DFT results

formula	space group	case	functional	calculated E<sub>g</sub>^dir [eV]	measured
antifluorite Na<sub>2</sub>O	-	-	GW (G₀W₀@PBE)	3.698	-
NaBr	Fm-3m, No. 225	same cell size and shape as AgBr	HSE06@PBE	5.809	unstrained NaBr (NaCl structure, Fm-3m): band gap 7.5 eV (approximate value)
InGaB2N4	I-4	-	PBE0@PBE	4.731	-
antifluorite Rb<sub>2</sub>Se	-	(001) in-plane biaxial strain of -1.2%	GW (G₀W₀@PBE)	3.650	-
AlBN<sub>2</sub>	Pm, No. 6	strained +5.4% in shear between [010] and [100]	HSE06@PBE	4.475	-
ScInN<sub>2</sub>	P4/mmm, No. 123	pressure: 3 GPa	HSE06 hybrid DFT	2.015	-
PtS	P4<sub>2</sub>/mmc, No. 131	pressure: 12 GPa	HSEsol	1.553	PtS (tetragonal, B17, P42/mmc): band gap 0.64 eV (polycrystal, thermal gap, p-type)
GaAl<sub>3</sub>N<sub>4</sub>	I-42m, No. 121	-4.5% (100) biaxial strain, out-of-plane dimension fixed	HSE06@PBE	4.611	Al0.75Ga0.25N (alloy, wurtzite, P63mc): band gap 5.25 eV (film, 300 K, deep-UV photoluminescence)